1. CoPd₃Se₂Te₂ (P3m1, no. 156), -1.2% isotropic strain within the (0001) plane: MACE-MPA-0 (machine-learned potential) atomic volume 19.4 Å³/atom
2. Cs₆OCl₄ (R3̄c, no. 167), -2% isotropic strain within the (0001) plane: PBE strain energy E_s 2.293 meV/atom, average in-plane stress (tensile positive) -0.457 GPa
3. α-FeBiO₃, at a pressure of 2 GPa: PBEsol+U maximum local spin moment 4.267 Bohr magnetons [measured: FeBiO3 (rhombohedrally distorted perovskite, R3c) at ambient pressure: ordered moment = 4.11 μB (single crystal, for Fe)]
4. rock-salt HfC (Fm-3m), +3.38% shear strain between [001] and [110]: PBE density of states N(E) averaged over approximately E_F ± 0.2 eV 0.142 states/eV per atom
5. LiTaO3 (Pm-3m): LDA atomic volume 11.8 Å³/atom [measured: LiTaO3 (R3c): volume = 10.56 Å³/atom (diffraction)]
6. CuPtTe₂ (P4/mmm, no. 123): PET-OMat-S (machine-learned potential) (remark: without LO-TO splitting) ω_max(Γ) 143 cm-1
7. L21 SnNiCu₂: LAK density of states N(E) averaged over approximately E_F ± 0.2 eV 0.403 states/eV per atom, mean carrier speed at the Fermi energy 7.971 10⁵ m/s
8. ordered Cd₀.₅Zn₀.₅Te (R3m, no. 160), -2% isotropic strain within the (0001) plane: bond-order (force field) strain energy E_s 4.957 meV/atom, average in-plane stress (tensile positive) -1.393 GPa
9. ErS (Fm3̄m, no. 225), +2.4% axial strain in the [001] direction: r²SCAN (remark: not the ground state; doubtful: the cells may be in different spin or electronic states, so their differences needn't come from the stated change) density of states N(E) averaged over approximately E_F ± 0.2 eV 1.721 states/eV per atom, mean carrier speed at the Fermi energy 1.431 10⁵ m/s, electron spin polarization in an energy window around E_F -85.48 %, maximum local spin moment 2.413 Bohr magnetons, strain energy E_s -165.4 meV/atom, longitudinal stress in uniaxial tension (+) or compression (−) 2.980 GPa
10. ordered Hg₀.₂₅Zn₀.₇₅S₀.₇₅Se₀.₂₅ (P3m1, no. 156), +3% strain along the [11̄00] axis, no transverse cell relaxation: PBEsol harmonic mean of the directional hole effective masses 0.301 m_e, strain energy E_s 5.226 meV/atom, longitudinal stress in uniaxial tension (+) or compression (−) 2.908 GPa
11. Pb2ZrTiO6 (Pmm2), +2.25% shear strain between [100] and [001]: mBJ calculated direct band gap 3.148 eV
12. rutile TiO₂, +0.75% isotropic strain within the (001) plane: PBE0 calculated direct band gap 4.024 eV [measured: unstrained TiO2 (rutile, P42/mnm): smallest direct gap = 3.2 eV]
13. Li2BiNbO6 (R-3): HSE06 calculated band gap 2.51 eV
14. Ni2In3 (P-3m1): PBE+SOC density of states N(E) averaged over approximately E_F ± 0.2 eV 0.329 states/eV per atom
15. CuBiBr2I2 (P2/m): PET-OMAD-S+D3(BJ) (machine-learned potential) (remark: without LO-TO splitting) ω_max(Γ) 174 cm-1
16. GaBNSb (Pmm2), at 3 GPa: rev-vdW-DF2 maximum first-shell bond length around antimony 2.680 Å, volume change -7.838 %